Calculated properties

Crystal  Symmetry  System  Theory  Volume [Å3/atom]  experimental value
TiN  -  -  DFT (r2SCAN)  9.5  volume 9.51 Å³/atom (diffraction)
Mg2In2O5  No. 194  -  DFT (PBE)  13.3  -
Lu2O2S  P-3m1  -  DFT (PBE)  15.8  -
TiS  P63/mmc  -  DFT (PBEsol)  14.3  volume 15.18 Å³/atom (diffraction)
Ba2ZrSnO6  No. 123  (110) biaxial strain, ε = +1.2%  MACE-MPA-0+D3(BJ) (machine-learned potential)  15.0  -
HInO2  No. 31  uniaxial strain ∥ [001]: -1.5%  DFT (PBEsol)  9.9  unstrained HInO2 (Pmn21): volume 9.80 Å³/atom (diffraction)
scheelite-type KTcO4  I41/a  at 9 GPa  DFT (LDA)  13.0  KTcO4 (I41/a) at ambient pressure: volume 16.99 Å³/atom (diffraction)
InGa5PAs5  Cm  -1.5% biaxial strain in the (010) plane  PBE+D3(BJ)  23.2  -
Cu3Au-type Pt3In  -  -  LAK  17.0  volume 15.86 Å³/atom (diffraction)
GaAl2P2N  No. 156  -  DFT (PBEsol)  16.7  -
GeSi7  No. 6  uniaxial strain ∥ [001]: +2.4%  DFT (r2SCAN)  20.7  -
CaMn2Sb2  No. 164  -  SevenNet-l3i5 (machine-learned potential)  26.1  -
GeSiC  No. 44  (001) biaxial strain, ε = -1%  DFT (PBEsol)  14.0  -
CsGaS2-mC16  -  uniaxial strain ∥ [010]: -1%  PBE+D4  31.2  unstrained CsGaS2 (C2/c): volume 30.83 Å³/atom (diffraction)
CdHg4Te5  No. 119  (100) biaxial strain, ε = -0.75%  PET-OMat-S+D3(BJ) (machine-learned potential)  34.8  -
BiScO3  No. 161  (0001) biaxial strain, ε = -1.5%  DFT (PBE)  13.8  unstrained BiScO3 (C2): volume 13.73 Å³/atom (diffraction)